First-principles data

HfP2S6 (space group Fdd2, no. 43)
functional: TPSSh
computed widest gap near the Fermi level: 3.142 eV
computed gap between filled and empty levels: 3.142 eV

Ba2CaPd3O6 (space group Fmmm, no. 69)
functional: r²SCAN+D3(BJ)
computed widest gap near the Fermi level: 1.701 eV
computed gap between filled and empty levels: 1.701 eV

GeSbF5 (space group P1)
functional: DD-RSH-CAM
computed widest gap near the Fermi level: 7.316 eV
computed gap between filled and empty levels: 7.316 eV

wolframite-type gallium tantalate (space group P2/c, no. 13), Re replacing Ta, sublattice concentration 1/4
functional: HSE06
computed widest gap near the Fermi level: 1.883 eV
computed gap between filled and empty levels: 1.883 eV
net spin moment of the cell: 2 μB
largest spin moment on one atom: 1.053 μB
experiment: undoped GaTaO4 (P2/c): band gap = 4.61 eV (powder, diffuse reflectance)

Ag2HgSnS3Se (space group Cm, no. 8), Cl replacing S (site 1 of 2), sublattice concentration 1/12
functional: HSE06
computed widest gap near the Fermi level: 0.685 eV
computed gap between filled and empty levels: 0.000 eV

In2MnZr2S6 (space group C2/m, no. 12)
functional: HSEsol
remark: not the ground state
computed widest gap near the Fermi level: 0.915 eV
computed gap between filled and empty levels: 0.915 eV
largest spin moment on one atom: 4.520 μB

Pt2Se3Te, neutral Te-on-Se antisite (site 3 of 3) in a sheet, 24-atom cell
functional: HSE06+D3(BJ)
computed widest gap near the Fermi level: 0.811 eV
computed gap between filled and empty levels: 0.811 eV

BeCu2SiS4 (space group I-42m, no. 121), Cd replacing Cu, sublattice concentration 1/10
functional: PBEsol
computed widest gap near the Fermi level: 1.278 eV
computed gap between filled and empty levels: 0.000 eV